First-principles data

DFT (r2SCAN) run on orthorhombic SnHfPb2O6 (space group Pmm2) finished: calculated band gap = 2.86 eV
HSE06@PBE run on tetragonal ZrHfSr2O6 (space group P4/mmm) finished: calculated band gap = 5.31 eV
rVV10 run on tetragonal SnMgO2 (space group P4mm), at 6 GPa finished: calculated band gap = 1.46 eV
RPBE run on tetragonal Bi2O2Se (space group I4/mmm), biaxially strained by +1.6% in the (001) plane, cell otherwise fixed finished: calculated band gap = 0.39 eV
DFT-PBE run on orthorhombic NiTiGe (space group Pnma), at 3 GPa finished: calculated band gap = 0.00 eV
DFT-PBEsol run on Mn3SnC (space group Pm-3m), +1% biaxial strain in the (001) plane finished: calculated band gap = 0.00 eV; vs lab value: unstrained Mn3SnC (Pm-3m): band gap 0 eV (a metal, no gap)
TASK run on InGaN2 (space group R3m) finished: calculated band gap = 0.85 eV; vs lab value: In0.5Ga0.5N (alloy, wurtzite, P63mc): band gap 1.75 eV (film, 295 K, optical absorption)
DFT (r2SCAN) run on FeO (space group Fm-3m), +2% biaxial strain in the (001) plane finished: calculated band gap = 0.00 eV
PBE0@PBE run on InGaSSe (space group P3m1), -2.4% biaxial strain in the (0001) plane finished: calculated band gap = 2.44 eV
hybrid DFT (HSE06) run on hexagonal MoWTe4 (space group P-6m2) finished: calculated band gap = 1.18 eV
DFT-PBEsol run on Zr2GeSiO8 (space group P3), +1.5% uniaxial strain along [11-20] finished: calculated band gap = 4.72 eV
HSE06@PBE run on rhombohedral SnCd2GeO6 (space group R3) finished: calculated band gap = 2.58 eV